Crystal	Symmetry	System	Method	Volume [Å³/atom]	expt.
MnLaAsO6	P312	-	DFT-PBEsol	12.1	-
potassium iodate (KIO3)	R3c	-	DFT-PBEsol	17.2	KIO3 (P1): volume 17.76 Å³/atom (diffraction)
δ-gallium oxide	-	-	DFT-PBEsol	10.0	Ga2O3 (C2/m): volume 10.44 Å³/atom (273 K, diffraction)
rhombohedral aluminum carbide	-	under biaxial strain of -1% in the (10-10) plane	DFT-PBEsol	11.3	unstrained Al4C3 (R-3m): volume 11.42 Å³/atom (diffraction)
PbPtYLi	F-43m	-	PET-OMat-S+D3(BJ) (machine-learned potential)	19.1	-
YScC	P2/m	-	DFT (r2SCAN)	20.5	-
AlNb	Cmmm	-	DFT-PBEsol	16.4	-
GaAuNi2	P4/mmm	-	DFT (r2SCAN)	12.9	-
Cd6S3Se2Te	P31m	-	DFT (r2SCAN)	28.0	-
ordered Cd0.2Zn0.8S0.2Se0.8	R3m	-	r2SCAN+rVV10	22.9	-
PtSrGe2	R-3m	-	MACE-MPA-0 (machine-learned potential)	22.3	-
ordered BeCd0.5Zn0.5Se2	Amm2	-	DFT-PBEsol	20.8	-
ordered Si0.25Ge0.75O2	P1	-	hybrid DFT (HSE06)	17.2	-
AlSCl	P3m1	+1.5% [1-100] uniaxial strain	PET-OMAD-S+D3(BJ) (machine-learned potential)	22.2	-
ordered InAs0.25P0.75	Pm-3m	-2% [110] uniaxial strain	DFT (r2SCAN)	21.1	-
In3BN3P	P3m1	under biaxial strain of +1% in the (11-20) plane	DFT (r2SCAN)	15.0	-